Computed values

Task: estimate the r2SCAN meta-GGA result for RaSb2O6 (space group Cmcm).
Answer: volume 14 Å3/atom

Task: estimate the r2SCAN meta-GGA result for Sr3GeO5 (space group I4cm).
Answer: hydrostatic charge constant (dh) 11.9 pC/N, algebraically smallest principal piezoelectric strain constant under a polar-axis field -2.9 pC/N, max. piezoelectric shear coefficient d_shear 15.3 pC/N and maximum thickness-shear electromechanical coupling coefficient k² 4.0 %

Q: What does r2SCANh give for Cu2MgSiSe2S2 (space group C2)?
A: The computed energy band gap is 2.4 eV.

Task: estimate the r2SCAN+rVV10 result for AgMg2AlTe4 (space group I-4).
Answer: mass per unit volume 4.53 g/cm^3, E_hull (compound itself excluded from the hull) 13 meV atom⁻¹ and cohesive energy of the solid 3.27 eV/atom

Q: What does r2SCAN meta-GGA give for hcp praseodymium?
A: The ΔHf is 0.0 eV/atom.

Task: estimate the r2SCAN meta-GGA result for Na2ZnSiTe4 (space group I-42m).
Answer: ΔHf -0.6 eV/atom

Task: estimate the r2SCAN meta-GGA result for Cd4ZnTe5 (space group I-4).
Answer: volume 34 Å3/atom

Q: What does r2SCAN meta-GGA give for Mg2GaPN4 (space group Pc)?
A: The magnetic moment is 0.0 μB per atom.

Q: What does r2SCAN+rVV10 give for lutetium orthoaluminate perovskite?
A: The maximum zone-center phonon frequency without the nonanalytic correction is 735 1/cm, the phonon frequency ω of the strongest Raman-active mode with 700 < ω < 1400 cm⁻¹ is 704 1/cm, the differential Raman cross-section per unit volume of the most intense peak between 700 and 1400 cm⁻¹ is 0.137 10⁻⁹ per cm and steradian, the Raman area ratio A_peak/A_total (strongest peak within 700–1400 cm⁻¹ over full spectrum) is 0.00 % and the total Raman dS/dΩ (non-LO modes, 700–1400 cm⁻¹) is 0.2 10⁻⁹ per cm and steradian.

Task: estimate the a fit to the RPA's screening (on r2SCAN's bands) result for wurtz-stannite AgCd2GaS4.
Answer: inverse screening length 1.24 Å⁻¹

Task: estimate the Meep, on r2SCAN with the gap of HSE06 result for BiGaO3 (space group Pcca).
Answer: efficiency η of a metalens zone (λ = 365 nm) 77.9 %

Task: estimate the r2SCAN+U result for FeV2O6 (space group P-1).
Answer: bulk modulus K 92 GPa

Task: estimate the r2SCAN+U result for KUO3 (space group Pm-3m).
Answer: modulus of rigidity (G) 72 GPa

Task: estimate the r2SCAN+rVV10 result for Al2BiP (space group I-42d).
Answer: mass per unit volume 4.81 g/cm^3, E_hull (compound itself excluded from the hull) 66 meV atom⁻¹ and cohesive energy of the solid 3.69 eV/atom

Task: estimate the r2SCAN meta-GGA result for CaLa2PtO6 (space group P21/c).
Answer: magnetic moment 0.0 μB per atom

Task: estimate the r2SCAN+rVV10 result for ErAsSe (space group Pnma).
Answer: volume 21 Å3/atom

Task: estimate the r2SCAN meta-GGA result for SrCa3Hf4O12 (space group Pm).
Answer: modulus of rigidity (G) 99 GPa and E 249 GPa

Task: estimate the r2SCAN meta-GGA result for the (150) facet of C49 titanium disilicide.
Answer: surface energy 1.8 J m⁻²

Q: What does HSE06 hybrid DFT give for SrCa2O3 (space group P-3m1)?
A: The computed energy band gap is 5.0 eV.

Task: estimate the HSE06 hybrid DFT result for Ag2CdSnTe4 (space group I-4).
Answer: frequency of the highest optical mode at Γ calculated with the HSE06 hybrid functional, neglecting LO–TO splitting 182 1/cm, maximum IR mode intensity calculated with HSE06 213 km/mol per formula unit, total IR intensity per unit volume (HSE06) 2.71 km/mol per Å³, HSE06 intensity of the strongest IR band as a share of the total IR intensity 29 % and ν (strongest IR line, HSE06) 181 1/cm

Q: What does full matrix elements in PBEsol, on HSE06's bands give for ZnCN2 (space group I-42d) (remark: not converged)?
A: The μe from full e–ph matrix elements is 31 cm2/V·s.

Q: What does rev-vdW-DF2 give for Sc2SBr2 (space group R-3m)?
A: The computed energy band gap is 0.0 eV.

Task: estimate the r2SCAN+rVV10 result for HgGa4Sb4Te (space group R3m).
Answer: mass per unit volume 6.13 g/cm^3, E_hull (compound itself excluded from the hull) 14 meV atom⁻¹ and cohesive energy of the solid 2.83 eV/atom

Q: What does r2SCAN meta-GGA give for YMn6Sn4Ge2 (space group P6/mmm)?
A: The mass per unit volume is 7.41 g/cm^3, the E_hull (compound itself excluded from the hull) is 11 meV atom⁻¹, the cohesive energy of the solid is 3.65 eV/atom and the electronic density of states at the Fermi level N(EF) is 0.52 per eV per atom.

Task: estimate the Boltzmann equation in r2SCAN+rVV10 result for HgZnTeS (space group R3m).
Answer: proportion of κL due to wave-like phonon tunnelling at 300 K (Boltzmann equation, r2SCAN) 3.10 % and mean ratio of phonon line width to phonon frequency at 300 K (DFT-BTE, r2SCAN) 3.91 %

Q: What does r2SCAN meta-GGA give for Ti5MnSb2 (space group I4/mcm)?
A: The imaginary part of the interband dielectric function averaged over 800–2500 nm is 32.9, the spectrally averaged (700–1350 nm) volume-normalised absorption of a small nanosphere in water is 5.0 μm² per μm³ and the spectrally averaged (400–700 nm) volume-normalised absorption of a small nanosphere in water is 13.8 μm² per μm³.

Q: What does r2SCAN meta-GGA give for Mg14CdBi (space group P-6m2)?
A: The ΔHf is 0.0 eV/atom.

Task: estimate the r2SCAN meta-GGA result for OsAl2 (space group I4/mmm).
Answer: clamped-ion permittivity ε∞ computed with the r2SCAN functional 15.39

Task: estimate the r2SCAN, from the optical spectrum result for HfZrN (space group Pmn21).
Answer: plasma frequency of the Drude term 3.84 eV

As measured, KPrTe2 (R-3m) has a volume of 37.21 Å³/atom (diffraction).
Q: What does r2SCAN+rVV10 give for KPrTe2 (space group R-3m)?
A: The volume is 37 Å3/atom.

Q: What does r2SCAN meta-GGA give for Ho2Pt8B (space group Amm2)?
A: The volume is 16 Å3/atom.

Task: estimate the a learned potential, harmonic, on a structure that the potential relaxed and DFT didn't result for LiAlSnS4 (space group Imma).
Answer: lowest zone-center optical phonon frequency (MLIP, imaginary shown as negative) 76 1/cm, ω_max(Γ) (MLIP, no LO-TO splitting) 434 1/cm, phonon ω_min over cell-doubling q (ML potential, < 0 if imaginary) 51 1/cm, MLIP minimum phonon frequency ω_min (negative if imaginary, otherwise 0) 0 1/cm, upper limit of the phonon spectrum predicted by an ML potential 470 1/cm and average phonon frequency from a machine-learning interatomic potential 264 1/cm